{"formula": "orthorhombic Fe₂Co₃Pt₂Ni", "sg": "Pmm2, #25", "xc": "EAM (force field)", "G_VRH [GPa]": 73.80, "Hill-averaged Young's modulus [GPa]": 199.6, "VRH Poisson's ratio": 0.352, "polycrystalline longitudinal sound velocity [km s⁻¹]": 4.947, "polycrystalline transverse sound velocity [km s⁻¹]": 2.362, "Debye temperature Θ_D from the average sound velocity [K]": 349.7}
{"formula": "monoclinic Ca₂ZrSnO₆", "sg": "Pm, #6", "xc": "r2SCAN", "E_form [eV per atom]": -2.96}
{"formula": "MgHg2F6", "sg": "P-31m", "xc": "CHGNet 0.3.0 (machine-learned potential)", "remark": "without LO-TO splitting", "ω_max(Γ) [cm⁻¹]": 414}
{"formula": "Mn3N2", "sg": "I4/mmm", "case": "-3% uniaxial strain along [001]", "xc": "r2SCAN", "remark": "not the ground state", "computed energy gap [eV]": 0.00}
{"formula": "cubic MoPt₁₂", "sg": "Im3̄, #204", "xc": "HSE06", "N(E) within ~0.4 eV of E_F [states/eV per atom]": 0.754}
{"formula": "C40 VSi₂", "sg": "P6₂22, #180", "case": "+1% biaxial strain in the (11-20) plane", "xc": "SCAN", "N(E) within ~0.2 eV of E_F [states/eV per atom]": 0.563}
{"formula": "CdHg2ZnTe4", "sg": "I-4", "xc": "WC", "remark": "doubtful: it includes the strain energy of another functional's geometry", "E_form [eV per atom]": -0.19}
{"formula": "Nb3W6Ta2Mo", "sg": "Immm", "case": "at 1.5 GPa", "xc": "HSE06", "cell volume per atom [Å³/atom]": 16.4}
{"formula": "cubic KBa₂O₆I", "sg": "Fm3̄m, #225", "xc": "PBEsol", "cell volume per atom [Å³/atom]": 15.9}
{"formula": "rock-salt LuBi", "sg": "Fm-3m", "case": "-1.5% uniaxial strain along [001], other dimensions held", "xc": "WC", "N(E) within ~0.2 eV of E_F [states/eV per atom]": 0.152, "Fermi velocity averaged over the Fermi surface [10⁵ m/s]": 7.713, "strain energy per atom [meV per atom]": 3.426, "σ_uniaxial (tensile > 0) [GPa]": -2.501}
{"formula": "Ti2Co2SiGe", "sg": "Pm", "case": "Pm order with 58% unlike pairs", "xc": "BEEF-vdW", "remark": "doubtful: it includes the strain energy of another functional's geometry", "E_rel (reference: Pmc21 ordering, 25% unlike pairs) [meV per atom]": 0.230}
{"formula": "rhombohedral C₃GeSi₁₀", "sg": "R3m, #160", "xc": "r2SCAN", "E_form [eV per atom]": 0.36}
{"formula": "chalcopyrite CdSnAs₂", "xc": "AM05", "cell volume per atom [Å³/atom]": 28.2}
{"formula": "tetragonal MnFe₅Ga₄", "sg": "P4/mmm, #123", "xc": "PBEsol", "cell volume per atom [Å³/atom]": 11.4}
{"formula": "Cr2Pd3Pt5", "sg": "Pm", "case": "no spin", "xc": "AM05", "computed energy gap [eV]": 0.00}
{"formula": "Cu10AlCo", "sg": "P-62m", "xc": "r2SCAN", "589 nm reflectivity [%]": 72.90, "k at 589 nm": 4.156, "n(193 nm)": 1.047, "k at 193 nm": 1.754}
{"formula": "monoclinic C₁₀H₄Br₄N₂", "sg": "Cc, #9", "case": "at 6 GPa", "xc": "r2SCAN+D3(BJ)", "longest Br bond length in the first coordination shell [Å]": 1.892, "relative change in volume ΔV/V_0 [%]": -21.03}
{"formula": "rhombohedral LuCuO₂", "sg": "R3̄m, #166", "xc": "TASK", "conduction-band effective mass [mₑ]": 0.70}
{"formula": "YHg2Ga2", "sg": "I4/mmm", "case": "on the lattice of YZn2Ga2", "xc": "r2SCAN", "N(E) within ~0.2 eV of E_F [states/eV per atom]": 0.240}
{"formula": "monoclinic ZnPbHg₆Se₈", "sg": "Pm, #6", "xc": "r2SCAN", "energy at which optical absorption first reaches 10 per micrometre [eV]": 1.726, "589 nm reflectivity [%]": 30.42, "n(589 nm)": 3.218, "k at 589 nm": 0.841, "n(193 nm)": 1.996, "k at 193 nm": 1.636}
{"formula": "orthorhombic MgCrFe₂B₄", "sg": "Pmmm, #47", "xc": "r2SCAN", "magnetization M [μB/atom]": 0.36}
{"formula": "hexagonal TiS₂", "sg": "P6₃mc, #186", "observed": "TiS2 (C2/m): volume 39.12 Å³/atom (diffraction)", "xc": "rev-vdW-DF2", "cell volume per atom [Å³/atom]": 19.1}
{"formula": "rhombohedral In₃Se", "sg": "R3̄m, #166", "xc": "r2SCAN", "ρ_calc [g/cm3]": 6.567, "average nearest-neighbor distance ⟨d_NN⟩ [Å]": 2.969, "a-axis lattice constant [Å]": 3.980, "c-axis lattice parameter [Å]": 23.42, "closest interatomic contact involving indium [Å]": 2.921}
{"formula": "monoclinic Sn₂Nb₂O₇", "sg": "C2/m, #12", "xc": "LAK", "remark": "doubtful: it includes the strain energy of another functional's geometry", "E_form [eV per atom]": -2.42}
{"formula": "Sr2FeMoO6", "sg": "P4/mmm", "observed": "Sr2FeMoO6 (double perovskite, P4/mmm): band gap 0 eV (metallic, no gap)", "xc": "HSE06", "remark": "doubtful", "computed energy gap [eV]": 0.00}
{"formula": "monoclinic AgAuSrO₂", "sg": "C2/c, #15", "xc": "SCAN+rVV10", "directionally averaged hole effective mass (harmonic mean) [mₑ]": 0.482}
{"formula": "β-PbO₂", "case": "+1% biaxial strain in the (001) plane", "observed": "unstrained PbO2 (P42/mnm): density 9.37 g/cm³ (298 K); unstrained PbO2 (rutile, P42/mnm): a = 4.93, c = 3.37 Å", "xc": "r2SCAN", "a-axis lattice constant [Å]": 5.043, "c-axis lattice parameter [Å]": 3.384, "ρ_calc [g/cm3]": 9.230, "average nearest-neighbor distance ⟨d_NN⟩ [Å]": 2.179, "shortest Pb–neighbor distance in the first coordination shell [Å]": 2.179, "longest Pb bond length in the first coordination shell [Å]": 2.193}
{"formula": "L12 Ni3Sn", "sg": "Pm-3m", "case": "+1% biaxial strain in the (001) plane, other dimensions held", "xc": "r2SCAN", "Fermi velocity averaged over the Fermi surface [10⁵ m/s]": 1.483, "strain energy per atom [meV per atom]": 2.891, "mean in-plane stress (negative in compression) [GPa]": 3.896}
{"formula": "TaAg5", "sg": "C2/m", "xc": "PBEsol", "Debye temperature Θ_D from the average sound velocity [K]": 257.1}
{"formula": "monoclinic MnFe₅CoGe", "sg": "P2/m, #10", "case": "+3% biaxial strain in the (100) plane", "xc": "PBEsol", "magnetization M [μB/atom]": 1.81}
{"formula": "Mn₂AlB₂ MAB phase", "case": "+1.2% biaxial strain in the (001) plane", "observed": "unstrained Mn2AlB2 (Cmmm): volume 9.35 Å³/atom (diffraction)", "xc": "PBEsol", "cell volume per atom [Å³/atom]": 9.0}
{"formula": "triclinic NO₂", "sg": "P1̄, #2", "case": "at 1.5 GPa", "xc": "RS-DDH", "computed direct gap E_g,dir [eV]": 6.193}